{"compound": "YSc₂Pt", "space_group": "Cmcm, orthorhombic", "method": "r²SCAN", "V/N [Å3/atom]": 23.9}
{"compound": "Th₂Zn", "space_group": "I4/mcm, tetragonal", "method": "r²SCAN", "V/N [Å3/atom]": 26.9, "measured": "volume = 27.15 Å³/atom (diffraction)"}
{"compound": "strontium monogermanide", "space_group": "Pnma, orthorhombic", "method": "r²SCAN", "V/N [Å3/atom]": 28.6, "measured": "SrGe (Cmcm): volume = 28.46 Å³/atom (diffraction)"}
{"compound": "SrIr₂B₂", "space_group": "Fddd, orthorhombic", "method": "r²SCAN", "V/N [Å3/atom]": 15.3, "measured": "volume = 15.19 Å³/atom (diffraction)"}